{"formula": "CoF3", "sg": "C2", "xc": "r²SCAN", "volume [Å3/atom]": 13.5, "experiment": "CoF3 (R-3c): volume = 12.09 Å³/atom (diffraction)"}
{"formula": "TiBa2PoO6", "sg": "R-3", "xc": "r2SCANh", "volume [Å3/atom]": 14.7}
{"formula": "Cd(OH)2", "sg": "P31m", "xc": "r2SCAN+D3", "magnetic moment per atom [Bohr magnetons per atom]": 0.00}
{"formula": "rock-salt KBr", "sg": "Fm-3m", "xc": "HSE06", "calculated band gap Eg [eV]": 5.68, "experiment": "band gap = 7.4 eV (rock salt, mostly low-temperature values)"}
{"formula": "CuKAsO4", "sg": "Cc", "xc": "r²SCAN", "calculated band gap Eg [eV]": 1.24}
{"formula": "SnZrBa4O8", "sg": "Cmmm", "xc": "r²SCAN", "volume [Å3/atom]": 16.6}
{"formula": "LaAl3B4O12", "sg": "R32", "xc": "r²SCAN", "calculated band gap Eg [eV]": 5.41}
{"formula": "Mn4HfP2", "sg": "P42/mnm", "xc": "r²SCAN", "magnetic moment per atom [Bohr magnetons per atom]": 0.00}
{"formula": "NbTeI3", "sg": "P2/c", "xc": "r2SCAN+D3", "formation energy per atom [eV/atom]": -0.54}
{"formula": "Pt2Ca2Ge", "sg": "C2/c", "xc": "r²SCAN", "formation energy per atom [eV/atom]": -1.03}
{"formula": "Mn3NaCs2F12", "sg": "R-3", "xc": "GGA-PBE", "volume [Å3/atom]": 17.4}
{"formula": "WCrF6", "sg": "R-3", "xc": "r2SCAN+rVV10", "magnetic moment per atom [Bohr magnetons per atom]": 0.75}